Crystal	Space group	Case	Theory	Remark	Result	measured
GeNSc$_3$	Pm$\bar{3}$m	at a pressure of 12 GPa	r2SCAN meta-GGA	-	density of states within about 0.2 eV of the Fermi level 0.503 states/eV per atom	-
BiHgSn	I4mm	lattice fixed to that of InSnBi	DFT (PBEsol)	-	mean distance to the nearest neighbour 3.262 Å; mean distance from the Hg site to its 12 nearest neighbours 3.383 Å	-
CO$_2$ (carbon dioxide)	P4$_2$/mnm	starting from the P42/mnm structure	GAM	doubtful: it includes the strain energy of another functional's geometry	energy relative to the R-3c structure -2.25 meV/atom	-
NiPt$_2$Si$_3$Ti$_3$	P3m1	uniaxially strained by -2% along [11$\bar{2}$0]	DFT (PBEsol)	-	energy relative to the unstrained cell 4.178 meV/atom; uniaxial stress, positive in tension -4.061 GPa	-
Y2O2Te	I4/mmm	-	r2SCAN meta-GGA	-	lattice constant a 3.924 Å; lattice constant c 12.46 Å; density 5.839 g/cm³; mean distance to the nearest neighbour 2.480 Å; shortest distance from Y to its first shell of neighbours 2.240 Å; longest distance from Y to its first shell of neighbours 2.240 Å	-
OScSi	R$\bar{3}$m	-	DFT-LDA	-	volume 14 Å³ per atom	-
HfN$_6$Sc$_5$	C2/m	-	HSE06 hybrid DFT	-	calculated band gap 0.0 eV	-
Co$_6$FeNiPd$_2$	Amm2	-	GAM	-	magnetic moment 1.5 μB per atom	-
La$_4$PSe$_3$	I4/mmm	+2.25% biaxial strain in (001), no Poisson relaxation	HSE06 hybrid DFT	-	calculated band gap 0.0 eV	-
BaCdAsF	P4/nmm	+1.5% uniaxial strain along [001], other dimensions held	r2SCAN meta-GGA	-	hole mass (harmonic mean over directions) 0.424 m_e	-
Bi2O2Se	I4/mmm	+0.75% shear strain between [001] and [100]	LAK	-	electron effective mass 0.20 electron masses	unstrained Bi2O2Se (tetragonal anti-ThCr2Si2 type, I4/mmm): electron mass = 0.17 m_e (single crystal, in the basal plane, Shubnikov-de Haas)
Sb2O5	Cmmm	-	TM	-	volume 14 Å³ per atom	Sb2O5 (C2/c): volume = 11.37 Å³/atom (diffraction)
Se$_4$Te$_2$VW$_2$	P3m1	-	r²SCAN+D3(BJ)	-	magnetic moment 0.1 μB per atom	-
Hf$_4$N$_4$Nb	I4/m	-	rev-vdW-DF2	-	volume 13 Å³ per atom	-
FeMn	Pm$\bar{3}$m	-	BEEF-vdW	-	calculated band gap 0.0 eV	-
As$_3$Mg$_4$Rb	P4/mmm	-	DFT (PBEsol)	doubtful	static dielectric constant 15	-
Y2P	P4/nmm	-	PET-MAD-S 1.6 (machine-learned potential)	-	formation energy -1.1 eV per atom	-
C24H12F6	P-1	-	rVV10	-	calculated band gap 1.7 eV	-
AsBa$_2$BiCa$_2$S	I4mm	-	DFT-LDA	doubtful: it includes the strain energy of another functional's geometry	formation energy -1.4 eV per atom	-
SSe$_3$Sn$_5$Te	R3m	at a pressure of 4 GPa	MS1	-	volume 26 Å³ per atom	-
HgS$_2$Te$_3$Zn$_4$	Cm	-	AM05	-	calculated band gap 0.7 eV	-
LaMnSi$_2$Ti	I$\bar{4}$m2	-	r2SCAN meta-GGA	doubtful; without LO-TO splitting	highest zone-center phonon 343 cm⁻¹	-
AuIn$_5$Y$_3$	P$\bar{6}$2m	-	r2SCAN meta-GGA	-	elastic constant C33 119.3 GPa; elastic constant C44 52.21 GPa; Poisson's ratio (Hill average) 0.286; longitudinal speed of sound in a polycrystal 3.867 km/s; transverse speed of sound in a polycrystal 2.117 km/s; elastic Debye temperature 241.7 K	-
C$_{11}$H$_{20}$N$_2$O$_3$	P1	-	r²SCAN+D3(BJ)	doubtful: the cell isn't fully relaxed	formation energy -0.3 eV per atom	-
alpha-AgSbS2	C2/c	started as C2/c	DFT (PBEsol)	-	volume 22 Å³ per atom	volume = 23.17 Å³/atom (diffraction)
F$_6$InRu	R$\bar{3}$m	-	DFT-LDA	not the ground state; doubtful	elastic constant C11 32.57 GPa; elastic constant C12 78.22 GPa; elastic constant C13 48.31 GPa; elastic constant C33 197.6 GPa; elastic constant C44 -2.59 GPa	-
STeTi	I2$_1$2$_1$2$_1$	-	r2SCAN meta-GGA	-	density 3.591 g/cm³; mean distance to the nearest neighbour 2.389 Å; lattice constant a 5.860 Å; lattice constant b 6.121 Å; lattice constant c 10.70 Å; mean distance from the Ti site to its 2 nearest neighbours 2.275 Å	-
Ag$_3$Ir$_2$Sc$_3$	P$\bar{6}$2m	-	r2SCAN meta-GGA	-	density of states within about 0.2 eV of the Fermi level 0.434 states/eV per atom; shear modulus (Hill average) 45.54 GPa; Young's modulus (Hill average) 120.5 GPa; elastic constant C11 182.5 GPa; elastic constant C12 91.73 GPa; elastic constant C13 81.63 GPa	-
Hf$_3$Pd$_2$Sn$_3$	P$\bar{6}$2m	-	HSE06 hybrid DFT	-	density of states within about 0.2 eV of the Fermi level 0.381 states/eV per atom	-
SrAu2ZnSn	F222	I-4m2 order	r2SCAN meta-GGA	-	volume 23 Å³ per atom	-
C$_5$H$_5$I$_3$GaN	P2$_1$/c	-	rVV10	-	electron effective mass 4.65 electron masses	-
BiGeS	C2/m	-	rev-vdW-DF2	-	volume 27 Å³ per atom	-